* Co2NiSi6 in I4/mmm: GFN1-xTB (tight binding) average volume per atom 14.0 Å³ per atom
* Sb2Te3 (antimony(III) telluride) in R-3m, -3% isotropic strain within the (0001) plane: PET-MAD-S 1.6+D3(BJ) (machine-learned potential) average volume per atom 31.7 Å³ per atom; vs measured: unstrained Sb2Te3 (R-3m): volume = 31.24 Å³/atom (diffraction)
* Na2MoO4 (sodium molybdate) in Fd-3m: DFT (r2SCAN) effective mass of electrons 5.12 m₀
* GeSi3 in R3m, (0001) biaxial strain, ε∥ = +3%, ε⊥ = 0: GFN1-xTB (tight binding) strain energy 22.06 meV atom⁻¹, mean in-plane stress (negative in compression) 4.697 GPa
* B6AlSb7 in Cm, +2.4% [100] uniaxial strain: DFT (PBE) strain energy 4.960 meV atom⁻¹, axial stress under uniaxial loading (tensile positive) 3.374 GPa
* Ba2NbSnO6 in P4/mmm: MACE-MPA-0 (machine-learned potential) GH 74.51 GPa, polycrystalline Young's modulus (Hill) 181.9 GPa, elastic stiffness constant C11 221.6 GPa, elastic stiffness constant C12 58.55 GPa, elastic stiffness constant C13 52.48 GPa, elastic stiffness constant C33 207.2 GPa
* Al5InAsSb5 in Cm, in the unit cell of InGa5AsSb5: DFT (PBE) calculated band gap 0.51 eV
* Nb2Mo2CO3 in P3m1: PET-MAD-S 1.6 (machine-learned potential) (remark: without LO-TO splitting) highest optical phonon frequency at Γ 689 cm⁻¹
* In3AlGa2P6 in P31m, +2% biaxial strain in the (0001) plane, other dimensions held: DFT (PBEsol) average nearest-neighbor distance 2.434 Å, shortest Ga nearest-neighbour distance 2.377 Å, maximum distance from Ga to its first-shell neighbors 2.457 Å
* CoZnO2 in P3m1, -2.4% biaxial strain in the (0001) plane: DFT (PBEsol) maximum site-projected spin moment 2.496 Bohr magnetons, strain energy 7.587 meV atom⁻¹, mean in-plane stress (negative in compression) -4.008 GPa
* 24R-silicon carbide, (0001) biaxial strain, ε∥ = +3%, ε⊥ = 0: DFT (PBEsol) effective mass of electrons 0.41 m₀; vs measured: unstrained SiC (phase not stated): electron mass = 0.6 m_e
* InGa3Se4 in Cm, -1.6% isotropic strain within the (100) plane: r2SCAN+D3(BJ) average volume per atom 25.2 Å³ per atom
* In3GaSe4 in P3m1, -1% isotropic strain within the (10-10) plane: PBE+D3(BJ) average volume per atom 27.6 Å³ per atom
* Ti2AlN3 in C2/m: DFT (r2SCAN) average volume per atom 9.2 Å³ per atom
* Ge2Si3 in Imm2: optB88-vdW average volume per atom 21.8 Å³ per atom
* GaAl2Sb3 in P3m1, +2.4% isotropic strain within the (10-10) plane: DFT (PBEsol) (remark: without LO-TO splitting) highest optical phonon frequency at Γ 308 cm⁻¹